First-principles data

[DD-PBE0] InAl2BN4 in P-42m, uniaxially strained by +2.4% along [001]: computed energy gap = 3.4 eV
[HSE06] Ba2ZrSnO6 in Fm-3m, 4.5 GPa: computed energy gap = 6.2 eV; vs experimental value: BaZr0.5Sn0.5O3 (alloy, Pm-3m) at ambient pressure: band gap 4.2 eV (UV-vis diffuse reflectance at room temperature)